* N-phase sodium niobate: G₀W₀@r2SCAN (with r2SCAN's spin-orbit coupling added) theoretical least direct gap by G0W0 with spin-orbit coupling 4.59 eV, theoretical excess of the least direct gap over the band gap by G0W0 with spin-orbit coupling 0.00 eV
* RbAuS [Cmcm, No. 63]: vdW-DF-cx formation energy -0.76 eV/atom
* TlLaO2 [Fd-3m]: r²SCAN density 8.18 g/cm³, energy above competing phases 131 meV/atom, cohesive energy 5.34 eV/atom
* Ba2AuTl [P4/mmm, No. 123]: r²SCAN formation energy -0.62 eV/atom
* RhIrBeSi [F-43m, No. 216]: GGA-PBEsol formation energy -0.79 eV/atom
* In2Se3 [C2/m]: r²SCAN formation energy -0.66 eV/atom [experiment: In2Se3 (phase not stated): formation enthalpy -326.4 kJ/mol (298.15 K)]
* Na3(N3)2F [P-3m1, No. 164]: HSE theoretical least direct gap 5.77 eV, density 2.04 g/cm³, energy above competing phases 14 meV/atom
* YCoC [P42/mmc, No. 131]: r2SCAN+rVV10, from the Fermi surface mean plasma frequency 2.31 eV
* Rb4Sb2O5 [C2/m, No. 12]: r²SCAN magnetic moment 0.00 μB/atom
* Na3BaCaN [P3m1, No. 156]: r²SCAN volume 33.3 Å³/atom
* IrBeSi [Pnma]: r²SCAN formation energy -0.58 eV/atom
* orthorhombic sodium perchlorate: HSE theoretical band gap 7.88 eV
* ScTaO3F2 [Pba2, No. 32]: r²SCAN formation energy -3.61 eV/atom
* Ga5SbP4 [Imm2]: HSE formation energy -0.43 eV/atom
* HfCuSi [Pnma, No. 62]: r²SCAN width of the hyperbolic range of photon energy 0.00 eV, chroma C* 4, lightness L* 76, redness a* -2, yellowness b* 4, least plasma energy over polarisations 2.99 eV
* ZrIn3SiTe [P4/nmm, No. 129]: r²SCAN theoretical band gap 0.00 eV
* SrH2 (strontium hydride) [Fm-3m, No. 225], temperature: 300, carriers: holes, doping: 19: r2SCAN's bands with HSE06's correction to the gap (with spin-orbit coupling) theoretical band gap with spin-orbit coupling 1.79 eV
* NaHoIn6 [P4/mmm]: PBEsol, Reuss's bound at 300 K Reuss bulk modulus at 300 K by PBEsol 41.5 GPa
* Rb2CuIrF6 [Fm-3m]: HSE theoretical least direct gap 2.74 eV
* HgZnGeS4 [I-4]: r²SCAN formation energy -0.49 eV/atom
* NaTlBi2 [Fm-3m, No. 225]: r2SCAN+rVV10 formation energy 0.00 eV/atom
* Y2AsO4(N3) [C2]: r²SCAN electronic permittivity 3.58
* AgPbScS3 [Imm2, No. 44]: r²SCAN static dielectric constant 33.1
* HgMoO4 (mercury(II) molybdate) [I41/a, No. 88]: r2SCAN+D4 volume 12.9 Å³/atom [experiment: HgMoO4 (C2/c): volume 13.58 Å³/atom (diffraction)]